Simulation summary

Q: What does DFT-r2SCAN give for B1 Fe3 in Cmcm, No. 63?
A: The net magnetic moment is 1.81 μB/atom.

Q: What does DFT-r2SCAN give for Au2 Sn1 Y2 in P4$_{2}$/mnm, No. 136?
A: The net magnetic moment is 0.00 μB/atom.

Q: What does DFT-r2SCAN give for C4 Ca1 Mg3 O12 in R-3, No. 148?
A: The net magnetic moment is 0.00 μB/atom.

Task: estimate the DFT-r2SCAN result for Na1 Ni3 O6 in C2/m, No. 12 (remark: the magnetic order is undecided).
Answer: net magnetic moment 0.00 μB/atom

Task: estimate the DFT-r2SCAN result for pyrochlore Tb$_{2}$Sn$_{2}$O$_{7}$ (remark: 4f moments left out).
Answer: net magnetic moment 0.00 μB/atom
In experiments on it, the net moment is 0.4 μB/atom (the net moment of a non-collinear order, at 0.1 K, by neutron diffraction, on a powder).

Q: What does DFT-PBEsol give for WRh2Zn in Fm-3m?
A: The net magnetic moment is 0.00 μB/atom.

Q: What does DFT-r2SCAN give for Cu2 Ge1 Se4 Sr1 in Ama2, No. 40?
A: The net magnetic moment is 0.00 μB/atom.

Q: What does r2SCAN+rVV10 give for Cs3 Er1 Te3 in C2/m, No. 12 (remark: 4f moments left out)?
A: The net magnetic moment is 0.00 μB/atom.

Q: What does DFT-r2SCAN give for Ag1 Hg5 Pd6 in P2/m, No. 10?
A: The net magnetic moment is 0.00 μB/atom.

Task: estimate the DFT-r2SCAN result for Hf4 N4 Ti1 in I4/m, No. 87 (remark: the magnetic order is undecided).
Answer: net magnetic moment 0.04 μB/atom

Task: estimate the DFT-r2SCAN result for Cd1 Hg1 S1 Se1 in I2$_{1}$2$_{1}$2$_{1}$, No. 24.
Answer: net magnetic moment 0.00 μB/atom

Q: What does r2SCAN+rVV10 give for La1 Rh1 Sn1 in P-62m, No. 189?
A: The net magnetic moment is 0.00 μB/atom.

Q: What does r2SCAN+rVV10 give for Ba2 H10 Mg3 in C2/m, No. 12?
A: The net magnetic moment is 0.00 μB/atom.

Task: estimate the r2SCAN+rVV10 result for Ba1 Cu2 S4 Si1 in I-42m, No. 121.
Answer: net magnetic moment 0.00 μB/atom

Task: estimate the DFT-r2SCAN result for Fe10 Sc1 Si2 in Immm, No. 71.
Answer: net magnetic moment 1.81 μB/atom

Q: What does DFT-HSE06 give for K1 O3 Pd2 in R-3m, No. 166?
A: The net magnetic moment is 0.00 μB/atom.

Q: What does DFT-r2SCAN give for Fe3 Y1 in R-3m, No. 166?
A: The net magnetic moment is 1.62 μB/atom.
Experiment gives it a saturation moment per atom of 1.25 μB.

Task: estimate the DFT-r2SCAN result for Co2ZnSi in P4/mmm.
Answer: net magnetic moment 0.00 μB/atom

Task: estimate the r2SCANh result for Ga2 Mg2 N4 Sr1 in Cm, No. 8.
Answer: net magnetic moment 0.00 μB/atom

Q: What does DFT-r2SCAN give for Fe3 Ir4 in I4/mmm, No. 139?
A: The net magnetic moment is 0.00 μB/atom.

Task: estimate the DFT-HSE06 result for Mo1 N3 Y1 in C2/c, No. 15.
Answer: net magnetic moment 0.00 μB/atom

Task: estimate the r2SCANh result for Be2 La2 O5 in C2/c, No. 15.
Answer: net magnetic moment 0.00 μB/atom

Task: estimate the DFT-r2SCAN result for S1 Sc2 in P4/nmm, No. 129.
Answer: net magnetic moment 0.12 μB/atom

Task: estimate the DFT-r2SCAN result for Ga1 Sn2 Y5 in I4/mcm, No. 140.
Answer: net magnetic moment 0.36 μB/atom